Simulation summary

Q: What does PET-OMat-S (machine-learned potential) give for Pt$_{3}$Mo (Pmmn) ((100) in-plane biaxial strain of -1.6%) (remark: without LO-TO splitting)?
A: The highest phonon wavenumber at q = 0 (without LO–TO splitting) is 209 cm-1.

Task: estimate the r²SCAN+rVV10 result for Pb$_{2}$SrO$_{2}$I$_{2}$ (C2/m) (remark: without LO-TO splitting).
Answer: highest phonon wavenumber at q = 0 (without LO–TO splitting) 418 cm-1

Q: What does optB88-vdW give for AlAg2 (I4/mmm) (remark: without LO-TO splitting)?
A: The highest phonon wavenumber at q = 0 (without LO–TO splitting) is 191 cm-1.

Q: What does r2SCAN meta-GGA give for Al$_{2}$Fe$_{2}$La$_{2}$C (C2/m) ((001) in-plane biaxial strain of +1.6%) (remark: without LO-TO splitting)?
A: The highest phonon wavenumber at q = 0 (without LO–TO splitting) is 838 cm-1.

Q: What does DFT (PBEsol) give for In2Ga2AsP2Sb (P2) (at 1 GPa) (remark: without LO-TO splitting)?
A: The highest phonon wavenumber at q = 0 (without LO–TO splitting) is 318 cm-1.

Q: What does r2SCAN meta-GGA give for dithallium sulfide (P$\bar{3}$m1) (remark: without LO-TO splitting)?
A: The highest phonon wavenumber at q = 0 (without LO–TO splitting) is 184 cm-1.

Q: What does HSE06 hybrid DFT give for RhPt$_{5}$ (P$\bar{6}$2m) (remark: without LO-TO splitting)?
A: The highest phonon wavenumber at q = 0 (without LO–TO splitting) is 186 cm-1.

Q: What does DFT (PBEsol) give for Cu$_{4}$TiMg (F$\bar{4}$3m) (remark: without LO-TO splitting)?
A: The highest phonon wavenumber at q = 0 (without LO–TO splitting) is 347 cm-1.

Q: What does PET-OMat-S (machine-learned potential) give for InAl2NSb2 (Cm) (remark: without LO-TO splitting)?
A: The highest phonon wavenumber at q = 0 (without LO–TO splitting) is 786 cm-1.

Task: estimate the r2SCAN meta-GGA result for AlInGe$_{2}$ (P4/mmm) (remark: without LO-TO splitting).
Answer: highest phonon wavenumber at q = 0 (without LO–TO splitting) 206 cm-1

Q: What does SevenNet-l3i5+D3(BJ) (machine-learned potential) give for rhombohedral dibismuth tritelluride (remark: without LO-TO splitting)?
A: The highest phonon wavenumber at q = 0 (without LO–TO splitting) is 139 cm-1.
Measurements on it find a highest zone-centre phonon of 137.6 cm⁻¹ (4 K, Raman scattering).

Q: What does r2SCAN meta-GGA give for Mo$_{2}$SrBaO$_{8}$ (Pm) ((100) in-plane biaxial strain of -1.6%) (remark: without LO-TO splitting)?
A: The highest phonon wavenumber at q = 0 (without LO–TO splitting) is 926 cm-1.
When unstrained Mo2SrBaO8 (alloy, I41/a) is measured, the highest zone-centre phonon is 892 cm⁻¹ (FT-Raman).

Q: What does r2SCAN meta-GGA give for CsBr$_{2}$ (C2/m) (remark: without LO-TO splitting)?
A: The highest phonon wavenumber at q = 0 (without LO–TO splitting) is 217 cm-1.

Q: What does r2SCAN meta-GGA give for Pb$_{2}$Sb$_{2}$O$_{4}$BrCl (Amm2) (remark: without LO-TO splitting)?
A: The highest phonon wavenumber at q = 0 (without LO–TO splitting) is 570 cm-1.

Task: estimate the r2SCAN meta-GGA result for Cs2PdH6 (Fm-3m) (remark: without LO-TO splitting).
Answer: highest phonon wavenumber at q = 0 (without LO–TO splitting) 1961 cm-1

Task: estimate the r2SCAN meta-GGA result for AlTa$_{3}$C (Cmcm) (constrained to the Ta$_{3}$GaC lattice) (remark: without LO-TO splitting).
Answer: highest phonon wavenumber at q = 0 (without LO–TO splitting) 728 cm-1

Task: estimate the PET-MAD-S 1.6 (machine-learned potential) result for Mg$_{2}$TeF$_{2}$ (I4/mmm) (remark: without LO-TO splitting).
Answer: highest phonon wavenumber at q = 0 (without LO–TO splitting) 357 cm-1

Task: estimate the DFT (PBEsol) result for AlIn$_{5}$P$_{4}$As$_{2}$ (P3m1) (+2.4% (0001) biaxial strain, out-of-plane dimension fixed) (remark: without LO-TO splitting).
Answer: highest phonon wavenumber at q = 0 (without LO–TO splitting) 405 cm-1

Task: estimate the HSE06 hybrid DFT result for MgNiO2 (I41/amd) (+2% biaxial strain in the (001) plane) (remark: not the ground state; without LO-TO splitting).
Answer: highest phonon wavenumber at q = 0 (without LO–TO splitting) 537 cm-1

Q: What does HSE12s give for AlGaCuTa (Pmmm) (remark: without LO-TO splitting)?
A: The highest phonon wavenumber at q = 0 (without LO–TO splitting) is 352 cm-1.

Q: What does PET-OMat-S (machine-learned potential) give for AuBa$_{2}$Sb (Amm2) (remark: without LO-TO splitting)?
A: The highest phonon wavenumber at q = 0 (without LO–TO splitting) is 101 cm-1.

Task: estimate the DFT (PBEsol) result for SnGe3Pb6 (I-4m2) (remark: without LO-TO splitting).
Answer: highest phonon wavenumber at q = 0 (without LO–TO splitting) 179 cm-1

Q: What does DFT (PBEsol) give for delta-Al$_{3}$Ni$_{2}$ (remark: without LO-TO splitting)?
A: The highest phonon wavenumber at q = 0 (without LO–TO splitting) is 380 cm-1.

Task: estimate the rVV10 result for Nb$_{2}$Ti$_{2}$SeS (Imma) (remark: without LO-TO splitting).
Answer: highest phonon wavenumber at q = 0 (without LO–TO splitting) 312 cm-1